At the PBE level, NbO2 (I41/amd) (-0.5% biaxial strain in the (001) plane) shows a volume per atom of 11.9 Å³/atom. Experimentally, unstrained NbO2 (I41/a) has a volume of 11.71 Å³/atom (diffraction).

At the LDA level, zinc-blende AlP (+3.38% [110]/[001] shear strain) shows a lowest optical-branch frequency at the BZ center (negative for an imaginary mode) of 436.1 cm-1.

At the PBEsol level, NbTaSrLi$_2$O$_7$ (Cmmm) (remark: doubtful) shows a hole effective mass (harmonic mean over directions) of 1.552 m₀.

According to LDA (VWN), an ultrathin sheet of PtSSe has a computed smallest direct gap of 1.583 eV.

According to PBE, fcc Ti has a compression modulus of 107 GPa. Experimentally, Ti (P63/mmc) has a bulk modulus of 108 GPa (polycrystal, 293 K).

According to PBE, Al4As3Sb (R3m) (at 8 GPa) has a lowest optical-branch frequency at the BZ center (negative for an imaginary mode) of 38.91 cm-1.

According to PET-OMat-S (machine-learned potential), Ga3Al3As5P (P3m1) has a ΔH$_f$ of -0.41 eV/atom.

At the PET-OMAD-S (machine-learned potential) level, Ba$_2$Bi intermetallic (I4/mmm) (+2% (001) biaxial strain) shows an elastic strain energy of 4.162 meV/atom and a mean in-plane normal stress in the tension-positive convention of 0.752 GPa.

At the LAK level, the magnesium zinc oxide Mg$_3$Zn$_2$O$_5$ (R$\bar{3}$m) (at a pressure of 4 GPa) shows an electron band mass of 0.37 m₀.

At the PBE+U level, the rubidium potassium nickel oxide Rb$_2$K$_2$Ni$_3$O$_6$ (C2/m) shows a ΔH$_f$ of -1.26 eV/atom.

At the r²SCAN level, the thallium iron indium oxide TlFeInO$_3$ (Pnma) shows a max. atomic spin moment m$_s$ of 4.040 μ_B.

At the PBE level, cubic TiSrO$_3$ (Pm$\bar{3}$m) (at a pressure of 3 GPa) shows an average high-frequency dielectric constant of 6.188, an orientationally averaged refractive index in the long-wavelength limit of 2.488 and a birefringence n$_∥$ − n$_⊥$ relative to the optic axis of 0.000. Experiment gives TiSrO3 (Pm-3m) at ambient pressure a refractive index of 2.49 (average index). Experiment gives TiSrO3 (perovskite, Pm-3m) at ambient pressure an electronic permittivity of 5.2. Experiment gives TiSrO3 (phase not stated) at ambient pressure a size of the birefringence of 0.001 (single crystal, 99% 18O-substituted, ferroelectric, approximate low-temperature maximum, zero field, rotating analyzer).

At the PBE level, WSiAs (P4/nmm) (same cell size and shape as TaSiAs) shows a computed band gap of 0.00 eV.

According to PBEsol, the nickel germanide NiGe (Pm$\bar{3}$m) has an elastic constant C$_{44}$ of 16.72 GPa.

At the LDA level, hexagonal diamond Si shows a computed smallest direct gap of 1.080 eV. As measured, Si (Fd-3m) has a smallest direct gap of 3.48 eV.

According to rev-vdW-DF2, the tin zinc oxide SnZnO$_2$ (Aem2) has a crystallographic density D$_x$ of 6.124 g/cc, a mean NN distance of 1.995 Å, an a-axis lattice constant of 9.730 Å, a b lattice parameter of 4.675 Å, a lattice constant c of 5.153 Å and a mean distance between the zinc site and the 2 closest atoms of 1.947 Å.